Computed values

formula  symmetry  system  functional  remark  result  expt.
monoclinic La3Zn8In3  C2/m  -  rev-vdW-DF2  -  density of states N(E) averaged over approximately EF ± 0.4 eV 0.523 states/eV per atom  -
triclinic CaSi2O5  -  boron at the silicon position (site 2 of 5), 1 out of 8  PBEsol  doubtful: the cell isn't fully relaxed  total spin magnetic moment of the cell 1 Bohr magnetons; maximum spin magnetic moment on a single atom 0.548 Bohr magnetons  -
Ca4Al2N  -  (110) slab, thickness ≈ 8 Å, indices referred to the ordered cell, Ba substituted for the outermost Ca  MGGAC  -  vacuum work function 2.19 eV  -
CrAsSe  P213  -  HSE06  -  magnetization M 1.00 μ_B/atom  -
tetragonal Mg2AuSn  P4/mmm  (110) slab, film thickness 6.9 Å  r2SCAN+rVV10  doubtful  density of states N(E) averaged over approximately EF ± 0.2 eV 0.448 states/eV per atom  -
monoclinic YScTa2N4O2  Cm  -  r²SCAN  -  calculated band gap 1.38 eV  -
trigonal Ta2TiSiC4  P3m1  tungsten at the tantalum position (site 1 of 2), 1 out of 8  MS1  doubtful: it includes the strain energy of another functional's geometry  substitution energy 1.40 eV  -
monoclinic Hf2NiGe2  C2/m  (001) slab, film thickness 8.5 Å  LDA  -  vacuum work function 3.93 eV  -
NbRhCoGa  F-43m  (110) surface, 8.6 Å film  PBEsol  -  vacuum work function 4.54 eV  -
cubic La6In2CO  Fm-3m  zinc at the indium position, 1 out of 8  SCAN+rVV10  doubtful: it includes the strain energy of another functional's geometry  substitution energy 1.60 eV  -
WMo8Pt3  P2/m  neutral Pt-on-Mo antisite (site 4 of 5), 24-atom cell  PBEsol  -  density of states N(E) averaged over approximately EF ± 0.4 eV 0.798 states/eV per atom  -
La3ScZn4  P4/mmm  neutral Zn-on-La antisite (12-fold site), 32-atom cell  PBEsol  -  density of states N(E) averaged over approximately EF ± 0.4 eV 0.937 states/eV per atom  -
monoclinic FePd4Co3Pt  Cm  -  EAM (force field)  -  transverse sound velocity vt of the polycrystalline aggregate 2.301 km/s; θD^el 325.7 K  -
Sc6P2As3Sb  P-1  Ge substituting for As (site 1 of 2), 1 in 9  HSE06  doubtful: it includes the strain energy of another functional's geometry  substitution energy 1.96 eV  -
orthorhombic YTaN2O  Pnma  (100) slab, film thickness 8.5 Å  HISS+SOC  -  calculated band gap 3.11 eV  bulk YTaN2O (alloy, Pnma): band gap = 2.1 eV (diffuse reflectance)
MgRh2Bi4  R-3m  (10-11) surface, 7.7 Å film  HSE06  doubtful: it includes the strain energy of another functional's geometry  surface energy σ 0.69 J/m²  -
AuCu2I2Br2  Cmm2  -  PBEsol  -  volume per atom 28.6 Å^3/atom  -
orthorhombic Ru3Al2B2  Cmmm  -  PBEsol  -  density of states N(E) averaged over approximately EF ± 0.2 eV 0.392 states/eV per atom  -
orthorhombic VCr2Pt8  Immm  -  LDA  -  magnetization M 0.44 μ_B/atom  -
tetragonal TiV4Pt5  P4/mmm  (110) slab, film thickness 5.7 Å  r2SCAN+D3(BJ)  -  density of states N(E) averaged over approximately EF ± 0.2 eV 1.102 states/eV per atom; spin polarisation in the vicinity of the Fermi level 25.96 %; maximum spin magnetic moment on a single atom 2.302 Bohr magnetons  -
Ti2Ge  I4/mcm  (101) surface, 15.6 Å film  HSE06  -  density of states N(E) averaged over approximately EF ± 0.2 eV 0.391 states/eV per atom  -
WPd4  -  (001) slab, thickness of about 8 Å, with substitution of the outermost Pd by Ag  r²SCAN  -  density of states N(E) averaged over approximately EF ± 0.2 eV 0.985 states/eV per atom  -
cubic LaYAgAl  F-43m  (110) slab, film thickness 7.8 Å  r²SCAN  -  average distance from each atom to its closest neighbor 3.099 Å; shortest interatomic distance 3.001 Å  -
SrRuRhSi2  I-4m2  (100) surface, 6.2 Å film  PET-MAD-S 1.6 (machine-learned potential)  -  surface energy σ 1.83 J/m²  -
orthorhombic Nb5Si3  Fmmm  iridium at the niobium position (site 1 of 3), 1 out of 20  rMS-RPBEl  -  density of states N(E) averaged over approximately EF ± 0.4 eV 0.456 states/eV per atom  -
trigonal Hf3Co2NiSi3  P3m1  (11-20) slab, film thickness 5.9 Å  r²SCAN  -  calculated band gap 0.00 eV  -
orthorhombic InGaNSb  Pmn21  (100) slab, film thickness 11.5 Å  r2SCAN+SOC  -  valence band maximum below the vacuum level 4.67 eV  -
tetragonal Ba2AgCuTe2F2  P-4m2  neutral fluorine-site vacancy (site 2 of 2), periodic cell with 32 atoms  r²SCAN  -  total spin magnetic moment of the cell 1 Bohr magnetons; maximum spin magnetic moment on a single atom 0.037 Bohr magnetons  -
tetragonal SrAu4ZnIn  I-4m2  -  PET-OMAD-S (machine-learned potential)  -  Voigt–Reuss–Hill shear modulus 23.10 GPa; Young's modulus (Voigt–Reuss–Hill average) 63.97 GPa; C11 127.5 GPa; C12 87.86 GPa; C13 60.70 GPa; C33 159.5 GPa  -
monoclinic Sr3Mg2Al4  C2/m  (110) slab, film thickness 8.8 Å  HISS  doubtful: it includes the strain energy of another functional's geometry  surface energy σ 0.52 J/m²  -
TaWC2  P-6m2  (11-20) surface, 7.4 Å film  r2SCAN+SOC  doubtful: it includes the strain energy of another functional's geometry  surface energy σ 3.26 J/m²  -
δ-Al3Ni2  P-3m1  (11-20) slab, film thickness 8.0 Å  PBEsol  doubtful  density of states N(E) averaged over approximately EF ± 0.2 eV 0.475 states/eV per atom  -